Simulation summary

formula  symmetry  system  functional  remark  result
Rb<sub>2</sub>Ba<sub>2</sub>Ni<sub>3</sub>O<sub>9</sub>  P-6m2  -  r2SCAN+U  -  bulk modulus 37 GPa
ScInSe2  R-3m  -  HSE06 hybrid DFT  -  calculated band gap 0.00 eV
Na<sub>3</sub>Ba<sub>2</sub>Ir<sub>6</sub>B<sub>6</sub>  I4/mmm  -  r2SCAN+rVV10  -  volume 18.8 Å³/atom
Ta<sub>3</sub>WSi<sub>4</sub>As<sub>4</sub>  P4mm  interstitial H (H<sub>i</sub>)  DFT-LDA  -  binding energy of one added H atom -1.00 eV; volume that one added H atom takes up 6.3 Å³; change of the cell's net moment with one H atom added 0.00 μB
YSc<sub>2</sub>Mo<sub>4</sub>Ge<sub>2</sub>Si<sub>2</sub>  Immm  -  r2SCAN meta-GGA  -  density 6.53 g/cm³; cohesive energy 5.28 eV/atom; states at Fermi level 0.561 per eV per atom
BaSiP<sub>2</sub>  C2/c  -  r2SCANh  -  calculated band gap 1.63 eV
strontium orthoborate  R-3c  -  PBEsol ΔSCF, scaled to measurement  -  estimated energy of Ce³⁺'s lowest 4f-5d absorption 3.43 eV
ScGaO3  P63cm  -  r2SCAN meta-GGA  -  volume 10.9 Å³/atom
CuInS2  Pna21  -  HSE06 hybrid DFT  -  net magnetic moment 0.00 μB/atom
Li3AgAu2Ga6O12  P-31m  (2-1-13) surface  r2SCAN meta-GGA  may be polar  surface energy 1.12 J/m2
ScCr<sub>5</sub>Te<sub>9</sub>  P6<sub>3</sub>22  -  r2SCAN+rVV10  -  volume 25.6 Å³/atom
TiAg  P-3m1  -  r2SCAN meta-GGA  -  bulk modulus 101 GPa